DFT results

Within DFT-r2SCAN, Ir₂PtNiSi₄ (Pm) is found to have a shortest bond length from Ir to its first coordination sphere of 2.350 Å and a maximum distance from Ir to its first-shell neighbors of 2.955 Å.
HAsTe₃ (R-3) (0.5 GPa) was studied in PBE+D3(BJ), where its unit-cell edge length a equals 7.145 Å, its lattice constant c equals 15.21 Å, its theoretical density equals 6.795 g/cc, its mean nearest-neighbour distance equals 2.374 Å, its shortest bond length from As to its first coordination sphere equals 2.871 Å and its maximum distance from As to its first-shell neighbors equals 2.929 Å.
Within WC, ordered Hf₀.₇₅Ti₀.₂₅Se₂ (P-4m2) (remark: doubtful: it includes the strain energy of another functional's geometry) is found to have a ΔE_f of -1.0 eV atom⁻¹.
Within PBE+D3(BJ), ordered W₀.₇₅Mo₀.₂₅S₁.₇₅Se₀.₂₅ (P3m1) (uniaxial strain ε = -1% along [1-100]) is found to have a unit-cell edge length a of 3.145 Å, a lattice constant c of 24.44 Å, a theoretical density of 7.498 g/cc, a mean nearest-neighbour distance of 2.409 Å, a shortest bond length from S to its first coordination sphere of 2.387 Å and a maximum distance from S to its first-shell neighbors of 2.411 Å.
Within PBE0@PBE, GeSiC2 (R3m) (+1% biaxial strain in the (11-20) plane, other dimensions held) is found to have a calculated energy band gap of 2.8 eV.
Within vdW-DF-C09, WMoSSe3 (P3m1) (-1.5% biaxial strain in the (0001) plane) is found to have a hole conductivity effective mass (directional harmonic mean) of 1.020 m₀.
Within DFT-PBE, Ni₄AlAs₃ (P-3m1) (P-3m1 site ordering, fraction of unlike pairs = 25%) (remark: doubtful: it includes the strain energy of another functional's geometry) is found to have an energy relative to the P-6m2 ordering of -0.339 meV per atom.
Within DFT-PBEsol, double perovskite barium nickel tungstate (remark: doubtful) is found to have an effective mass of electrons of 0.68 m₀.
Within SevenNet-l3i5 (machine-learned potential), zirconium(IV) telluride (Fd-3m) is found to have a ΔE_f of -0.9 eV atom⁻¹. In experiments on ZrTe2 (P-3m1), the formation enthalpy is -294.1 kJ/mol (powder, 298.15 K, fluorine combustion calorimetry).
Within LAK, Ge3Si3N8 (R-3m) is found to have an effective mass of electrons of 0.34 m₀.
Within PET-OMAD-S (machine-learned potential), YSc₃Sb₄ (R-3m) is found to have a bulk modulus K of 67 GPa.
W₄MoCAs₄ (P3m1) ((11-20) in-plane biaxial strain of -0.75%) was studied in DFT-r2SCAN, where its strain perpendicular to the (11-20) plane equals 0.660 %.
A nanosheet of Sc₂SeTe₂ (uniaxial strain ε_yy = -1.2%, y in-plane and ⊥ shortest lattice vector) was studied in DFT-PBEsol (remark: doubtful), where its electron affinity χ equals 4.8 eV.
Within rev-vdW-DF2, ordered Hf₀.₈Zr₀.₂Se₂ (P-3m1) ((0001) in-plane biaxial strain of -1.6%) is found to have a strain energy of 5.840 meV per atom and a mean biaxial stress (tension positive) of -2.309 GPa.
Within GFN1-xTB (tight binding), In₃GaAl₂P₆ (P3m1) is found to have an elastic constant C44 of 26.76 GPa, a ν (Hill average) of 0.310, a calculated Vickers hardness (empirical relation) of 4.535 GPa, a longitudinal wave velocity of the polycrystalline aggregate of 5.384 km/s, a transverse wave speed c_T in a polycrystalline solid of 2.824 km/s and a θ_D from elastic constants of 325.9 K.
Within PET-MAD-S 1.6 (machine-learned potential), cubic potassium hexabromostannate(IV) (Fm-3m) ((110) plane strained biaxially by -1.5%, remaining dimensions unchanged) (remark: without LO-TO splitting) is found to have a highest Γ-point phonon frequency of 221 cm⁻¹.
Within DFT-PBE, magnesium tin nitride (P-4m2) is found to have an elastic constant C33 of 165.3 GPa, an elastic constant C44 of 88.77 GPa, a ν (Hill average) of 0.287, a longitudinal wave velocity of the polycrystalline aggregate of 6.426 km/s, a transverse wave speed c_T in a polycrystalline solid of 3.513 km/s and a θ_D from elastic constants of 481.0 K.
In5SbAs4 (I-4m2) was studied in DFT-r2SCAN, where its theoretical density equals 5.550 g/cc, its mean nearest-neighbour distance equals 2.672 Å, its unit-cell edge length a equals 4.390 Å, its lattice constant c equals 30.92 Å and its ⟨d_NN⟩ (Sb site, 4-fold coordination) equals 2.791 Å.
2H-stannic sulfide was studied in HSEsol, where its calculated lowest direct bandgap equals 2.532 eV. Experimentally, SnS2 (P-3m1) has a smallest direct gap of 2.88 eV (CdI2 type, single crystal, forbidden direct transitions, optical absorption).
Within GFN1-xTB (tight binding), gallium monophosphide (R-3m) is found to have a volume per atom of 24 Å³/atom. Measurements on GaP (F-43m) find a volume of 20.24 Å³/atom (diffraction).
ordered Ba₀.₅Sr₀.₅ZrO₃ (P4/mmm) (3 GPa) was studied in DFT (LDA), where its effective mass of electrons equals 0.46 m₀.
Within DFT-PBEsol, lithium orthoplumbate (Cmcm) is found to have a theoretical density of 5.056 g/cc, a mean nearest-neighbour distance of 1.960 Å, a unit-cell edge length a of 8.345 Å, a lattice constant b of 7.193 Å, a lattice constant c of 6.543 Å and a ⟨d_NN⟩ (Pb site, 4-fold coordination) of 2.084 Å. Measurements on Li4PbO4 (Cmcm) find a density of 4.98 g/cm³ (orthorhombic) and a = 8.314, b = 7.298, c = 6.52 Å (diffraction, on the paper's own axes).
CsHgVF₆ (Imma) was studied in PBE+U, where its highest spin magnetic moment among all atomic sites equals 1.870 μB.
A sheet of InTe was studied in DFT-PBE, where its calculated energy band gap equals 1.7 eV.